First-principles data

formula  space group  case  theory  volume [Å³ per atom]  experiment
cubic spinel zinc gallium oxide  -  -  DFT-HSE06  10.3  -
(NO2)2(S3O10)  No. 9  -  r2SCAN+rVV10  13.1  volume 13.88 Å³/atom (diffraction)
Ti2Ni  No. 227  -  DFT-r2SCAN  14.8  volume 15.11 Å³/atom (diffraction)
petzite Ag3AuTe2  -  -  DFT-r2SCAN  23.9  volume 23.37 Å³/atom (diffraction)
Hg12Ga  No. 204  -  r2SCAN+rVV10  24.5  -
CaAu3In2  Pnma  no spin  DFT-r2SCAN  23.4  -
Fe31Pd32P  No. 139  -  DFT-r2SCAN  13.7  -
CuGa2SbTe2  No. 119  -  DFT-r2SCAN  27.9  -